Calculated properties

We ran SevenNet-0 (machine-learned potential) on ordered Hf0.5Zr0.25Ti0.25O2 in Pmm2 and found that its V/N is 11.1 Å³ per atom.

We ran PBE+D3 on ordered In0.5Ga0.5S0.5Se0.5 in P-6m2 and found that its ΔE_f is -0.59 eV per atom.

We ran PBE on Sc2Ag5Al in R-3m (on the lattice of La2Ag5Al) and found that its electronic density of states near the Fermi level (within about 0.2 eV) is 0.715 states/eV per atom.

We ran LDA on ordered InCl0.5I0.5 in Amm2 (+0.75% uniaxial strain along [010]) and found that its m_h* (harmonic average over directions) is 0.223 m0, its E_strained − E_unstrained is 0.087 meV atom⁻¹ and its uniaxial stress (tension positive) is 0.117 GPa.

When Ti7C3N4 in I4mm (+1% biaxial strain in the (001) plane) is calculated with PBEsol, the electronic density of states near the Fermi level (within about 0.4 eV) is 0.325 states/eV per atom, the E_strained − E_unstrained is 3.792 meV atom⁻¹ and the average in-plane stress (σ_xx + σ_yy)/2 (tensile > 0) is 6.313 GPa.

When unstrained GaSe (hexagonal, P63/mmc) is measured, the density is 5.03 g/cm³. When unstrained GaSe (δ, P63mc) is measured, a = 3.755, c = 31.99 Å (single crystal, X-ray diffraction). When δ-gallium monoselenide in P6_3mc (-1.2% biaxial strain in the (0001) plane) is calculated with PBE+D3(BJ), the a-axis lattice constant is 3.726 angstrom, the lattice parameter c is 32.04 angstrom, the mass per unit volume is 5.128 g/cm^3, the mean nearest-neighbour distance is 2.452 angstrom, the shortest bond length from Se to its first coordination sphere is 2.462 angstrom and the longest center-to-vertex distance in the Se coordination polyhedron is 2.462 angstrom.

When bismuth(III) bromide in P6_322 (-3% biaxial strain in the (0001) plane) is calculated with r²SCAN+D3(BJ), the m_h* (harmonic average over directions) is 1.881 m0, the E_strained − E_unstrained is 7.816 meV atom⁻¹ and the average in-plane stress (σ_xx + σ_yy)/2 (tensile > 0) is -1.279 GPa.

When a sheet of gallium monotelluride is calculated with HSE06, the electron affinity (EA) is 3.47 eV.

Experiment gives SiO2 (amorphous) an electron mass of 0.5 m_e (film, tunnelling effective mass, thermally grown thin oxide, Fowler-Nordheim tunnelling). When rutile-type silicon(IV) oxide (+4.5% shear strain between [001] and [110]) is calculated with PBE (remark: doubtful: the differences between the cells may be largely numerical noise or rounding), the electron band mass is 0.42 m0.

We ran EAM (force field) on CoPt2Cu2 in R3m (+1.5% uniaxial strain along [11-20]) and found that its V/N is 12.6 Å³ per atom.

When HfPtS4 in P2/m is calculated with rev-vdW-DF2 (remark: doubtful), the m_h* (harmonic average over directions) is 0.580 m0.

In the lab, Cd2V2O7 (P-1) shows a volume of 12.79 Å³/atom (296 K, diffraction). When thortveitite-type cadmium pyrovanadate is calculated with PET-MAD-S 1.6 (machine-learned potential), the V/N is 14.0 Å³ per atom.

When CdGa2As2 in Cmmm (at 2 GPa) is calculated with r²SCAN+D3(BJ) (remark: doubtful), the electronic density of states near the Fermi level (within about 0.2 eV) is 0.368 states/eV per atom.

When Heusler FeCo2In is calculated with r2SCAN (remark: doubtful), the electronic density of states near the Fermi level (within about 0.2 eV) is 0.537 states/eV per atom and the spin polarization near E_F is -37.76 %.

We ran PBEsol on TaNbO5 in P2_1/m and found that its shortest bond length from O to its first coordination sphere is 1.799 angstrom and its longest center-to-vertex distance in the O coordination polyhedron is 2.194 angstrom.

When CuZr in Cmcm is calculated with r2SCAN, the V/N is 17.4 Å³ per atom.

We ran PBE on L11 PdAg and found that its mass per unit volume is 10.85 g/cm^3, its mean nearest-neighbour distance is 2.849 angstrom, its a-axis lattice constant is 2.849 angstrom, its lattice parameter c is 14.00 angstrom and its ⟨d⟩ from the Pd site to its 12 NNs is 2.852 angstrom.

We ran PBEsol on a sheet of PtSTe (remark: doubtful) and found that its thickness between the outermost atoms is 3.035 angstrom and its a-axis lattice constant is 3.562 angstrom.

When MgTe3 in P-42_1m (-3% biaxial strain in the (001) plane) is calculated with PET-MAD-S 1.6 (machine-learned potential), the frequency of the lowest Γ-point optical mode (negative values denote imaginary frequencies) is 24.05 cm⁻¹.

We ran PBEsol on Fe4Ni in Fmmm and found that its ΔE_f is 0.02 eV per atom.

We ran WC on Li2BiNbO6 in R3 and found that its theoretical minimum direct energy gap is 1.792 eV.

When cubic perovskite lead metastannate in Pm-3m (+2% uniaxial strain along [001]) is calculated with PBE, the electron band mass is 0.24 m0.

When demicheleite-(Cl) (bismuth thiochloride) in Pnma (+1.5% biaxial strain in the (001) plane) is calculated with PBE+D3(BJ) (remark: without LO-TO splitting), the highest phonon wavenumber at q = 0 (without LO–TO splitting) is 292 cm⁻¹.

We ran PBEsol on PtPd2NiSi4 in Pm and found that its V/N is 14.0 Å³ per atom.

We ran PET-MAD-S 1.6 (machine-learned potential) on MoCrNi2 in P4/mmm and found that its V/N is 11.8 Å³ per atom.

We ran LDA on CuIn in P4/mmm (started as Cmmm) (remark: doubtful: it includes the strain energy of another functional's geometry) and found that its ΔE_f is 0.12 eV per atom.

We ran PBEsol on GeSb2O6 in P-31m and found that its C13 is 64.07 GPa, its C33 is 112.9 GPa, its C44 is 39.75 GPa, its isotropic Poisson ratio (VRH) is 0.307, its longitudinal sound speed in the polycrystalline material is 5.541 km s⁻¹ and its transverse sound velocity v_t of the polycrystalline aggregate is 2.924 km s⁻¹.

We ran optB88-vdW on hexagonal close-packed elemental lithium (+1.2% biaxial strain in the (11-20) plane) (remark: without LO-TO splitting) and found that its highest phonon wavenumber at q = 0 (without LO–TO splitting) is 308 cm⁻¹.

When ZrSnS2Se2 in P-3m1 (on the lattice of ZrTiS2Se2) is calculated with PBE+D3(BJ), the mean nearest-neighbour distance is 2.595 angstrom and the ⟨d⟩ from the Sn site to its 6 NNs is 2.543 angstrom.

We ran optB88-vdW on ordered Hf0.5Zr0.5C in R-3m (+3% shear strain between [1-100] and [0001]) and found that its electronic density of states near the Fermi level (within about 0.2 eV) is 0.143 states/eV per atom, its E_strained − E_unstrained is 6.685 meV atom⁻¹ and its tangential stress is 5.570 GPa.

When ordered TiNCl0.5Br0.5 in Pmm2 (+0.75% biaxial strain in the (001) plane) is calculated with LDA, the E_strained − E_unstrained is 1.623 meV atom⁻¹ and the average in-plane stress (σ_xx + σ_yy)/2 (tensile > 0) is 1.975 GPa.

We ran PET-OMat-S (machine-learned potential) on MnFePd3Ni3 in P-4m2 (-2.4% biaxial strain in the (100) plane) and found that its E_strained − E_unstrained is 9.568 meV atom⁻¹ and its average in-plane stress (σ_xx + σ_yy)/2 (tensile > 0) is -5.225 GPa.